formula, space group, system, lab value, method, result
Mn2SeTe, "P-6m2, #187", "+2.4% biaxial strain parallel to (0001), zero out-of-plane strain", -, PBEsol, net magnetic moment 0.00 μB per atom
Ta4MnS8, P63/mmc, +2.4% biaxial strain in the (0001) plane, -, PBE, lattice constant a 6.844 Å; lattice constant c 12.36 Å; density 6.856 g/cm³; mean distance to the nearest neighbour 2.496 Å; shortest distance from S to its first shell of neighbours 2.470 Å; longest distance from S to its first shell of neighbours 2.528 Å
In2PAs, "P3m1, #156", -, -, GFN1-xTB (tight binding), volume 27.3 Å³ per atom
BaZrS3, P63/mmc, on the lattice of BaZrSe3, "unstrained BaZrS3 (Pnma): band gap = 1.92 eV (single crystal, 295 K, band-to-band photoluminescence)", HSEsol, computed band gap 0.99 eV